DFT results

[LDA] Pd [Fm-3m]: average volume per atom = 14.2 Å^3/atom [observed: volume = 14.71 Å³/atom (diffraction)]
[GGA-PBEsol] FeNiPt₂ [P4/mmm, tetragonal]: average volume per atom = 13.2 Å^3/atom
[MACE-MPA-0+D3(BJ) (machine-learned potential)] YScTaNbO8 [P2]: average volume per atom = 12.3 Å^3/atom
[SevenNet-l3i5 (machine-learned potential)] hcp Ir: average volume per atom = 14.5 Å^3/atom [observed: Ir (Fm-3m): volume = 14.15 Å³/atom (diffraction)]
[PET-OMAD-S (machine-learned potential)] Al3Ga2P5 [I-4m2]: average volume per atom = 20.3 Å^3/atom
[LAK] CaMgF₄ [I4₁md, tetragonal]: average volume per atom = 13.3 Å^3/atom
[LDA] TaNbMoWAs₈ [Cm, monoclinic]: average volume per atom = 17.1 Å^3/atom
[GGA-PBEsol] NiPdAl₄O₈ [F-43m, cubic]: average volume per atom = 9.9 Å^3/atom
[PET-OMat-S (machine-learned potential)] Cu₇AuAg₄Sn₄ [P-43m, cubic]: average volume per atom = 16.6 Å^3/atom
[MACE-MPA-0 (machine-learned potential)] Hf₁₂CoAgBi₄ [P-62m, hexagonal]: average volume per atom = 21.9 Å^3/atom
[GGA-PBEsol] ordered InP₀.₅As₀.₅ [P3m1, trigonal]: average volume per atom = 26.8 Å^3/atom
[GGA-PBEsol] ZrSn2GeSi2N8 [Pm]: average volume per atom = 13.5 Å^3/atom
[r²SCAN] LiNbO3-type MgSiO₃: average volume per atom = 8.4 Å^3/atom [observed: MgSiO3 (Pbca): volume = 10.42 Å³/atom (diffraction)]
[PW91] Ba₂ZrTiO₆ [Fm-3m, cubic]: average volume per atom = 14.0 Å^3/atom
[PET-OMat-S (machine-learned potential)] TiVSi4 [P2/c]: average volume per atom = 13.5 Å^3/atom
[PBEsol+D3] ZnO [F-43m, cubic]: average volume per atom = 11.7 Å^3/atom [observed: ZnO (P63mc): volume = 11.80 Å³/atom (diffraction)]
[SevenNet-0 (machine-learned potential)] L12 AuCu3 [Pm-3m]: average volume per atom = 13.4 Å^3/atom [observed: volume = 13.08 Å³/atom (diffraction)]
[EAM (force field)] WPb₂ [P6₂22, hexagonal] (remark: doubtful: it relaxed to a cell whose proportions differ from the given one's by over 8%): average volume per atom = 25.9 Å^3/atom
[GGA-PBEsol] CoNiPd₂ [P2/m, monoclinic]: average volume per atom = 12.7 Å^3/atom
[PET-OMAD-S (machine-learned potential)] In₃PAs₂ [Imm2, orthorhombic]: average volume per atom = 27.3 Å^3/atom
[GGA-PBEsol] TaSbO4F2 [I-42m]: average volume per atom = 14.9 Å^3/atom
[PET-OMat-S+D3(BJ) (machine-learned potential)] ordered Al₀.₄Ga₀.₆P [I-4m2, tetragonal]: average volume per atom = 20.2 Å^3/atom
[GGA-PBEsol] TiWSn₄ [Fdd2, orthorhombic]: average volume per atom = 20.8 Å^3/atom
[MACE-MPA-0 (machine-learned potential)] Nb3As3I2Br [Cm]: average volume per atom = 27.5 Å^3/atom